With PBEsol, we obtain for tetragonal MgZn₂SeTe₂ (space group I-4m2) a bulk modulus of 49 GPa.

Calculations on cubic Ti₃CdN (space group Pm-3m) with PBEsol yield a bulk modulus of 170 GPa.

Calculations on trigonal GaBPSb (space group P3m1) with PBEsol yield a bulk modulus of 92 GPa.

With PBEsol, we obtain for 3C-SiC (+3% (110) biaxial strain) a bulk modulus of 180 GPa. In the lab, unstrained SiC (3C zinc blende, F-43m) shows a bulk modulus of 237 GPa (powder XRD in diamond anvil cell).